Calculated properties

r²SCANh run on Sr2ScO3Cl (P4/nmm), -1.5% uniaxial strain along [110] finished: computed bandgap = 5.4 eV
evGW0@r²SCAN run on Cs4Zn4As3P (Imm2) finished: computed bandgap = 1.0 eV
HSE06 run on Rb2AlF6 (P-3m1, #164), constrained to the K2AlF6 lattice finished: computed bandgap = 0.0 eV
HSE06 run on Mg2CuGaSe4 (I-42m, #121), constrained to the Mg2CuGaS4 lattice finished: computed bandgap = 2.9 eV
LDA run on zirconium(IV) nitride (Zr3N4) (R-3m, #166), -1.6% biaxial strain parallel to (0001) finished: computed bandgap = 0.7 eV; vs measured: unstrained Zr3N4 (phase not stated): band gap 2.2 eV (approximate value)
HISS run on In6AsSb5 (P3m1) finished: computed bandgap = 0.2 eV
HSE06 run on lithium zinc phosphide (LiZnP) (F-43m, #216), -2% biaxial strain parallel to (111) finished: computed bandgap = 1.8 eV; vs measured: unstrained LiZnP (F-43m): band gap 2.04 eV (optical measurement at room temperature)
r2SCAN run on HfZr2N3 (P-6m2) finished: computed bandgap = 0.0 eV
LDA run on Nb3Ru4Mo (P4/mmm, #123), constrained to the Nb3W4Mo lattice finished: computed bandgap = 0.0 eV
r2SCAN run on Cd4Zn2Se3STe2 (C2, #5) finished: computed bandgap = 1.0 eV
HSE06 run on magnesium polonide (MgPo) (F-43m, #216) finished: computed bandgap = 1.8 eV
DSH run on Zr2SnSSe5 (P3m1, #156) finished: computed bandgap = 1.2 eV
LDA (VWN) run on Nd2AuZnSi2 (P-6m2) finished: computed bandgap = 0.0 eV
LDA run on Ga6N2P3As (P3m1, #156), under biaxial strain of +3% in the (0001) plane, other dimensions fixed finished: computed bandgap = 0.0 eV
HSE06 run on strontium hafnate (SrHfO3) (Cmcm, #63), +1.5% biaxial strain parallel to (001) finished: computed bandgap = 4.6 eV; vs measured: unstrained SrHfO3 (cubic perovskite, Pm-3m): band gap 6.1 eV
PBEsol run on ScInN2 (Pmmn, #59), under uniaxial strain of -3% in the [001] direction, other dimensions fixed finished: computed bandgap = 1.8 eV
PBE0 run on Ba2MnTeO6 (Fm-3m, #225), +1.5% biaxial strain parallel to (001) (remark: not the ground state) finished: computed bandgap = 2.9 eV
TASK run on MgZnCuInS4 (I-4, #82), shear strain of +2.25% between the [001] and [110] directions finished: computed bandgap = 2.0 eV
HSE06 run on GaAsSSe3 (P1), on the lattice of InAsSSe3 finished: computed bandgap = 2.3 eV
TASK run on Cs2K2ZnP2 (R-3m, #166), +0.75% biaxial strain parallel to (11-20) finished: computed bandgap = 3.0 eV
PBEsol0 run on InAlPSb (R3m, #160), uniaxial [1-100] strain of +1.2% finished: computed bandgap = 0.7 eV
r²SCAN+D4 run on zinc thiogallate (ZnGa2S4) (I-42m, #121) finished: computed bandgap = 2.5 eV
DD-PBE0 run on N (P63/mmc), +4.5% uniaxial strain along [11-20], other dimensions held finished: computed bandgap = 14.7 eV; vs measured: N2 (Pa-3): optical gap 8.5 eV (film, 6 K, VUV absorption)
M08-SO run on InAlS3 (R3m, #160) finished: computed bandgap = 5.0 eV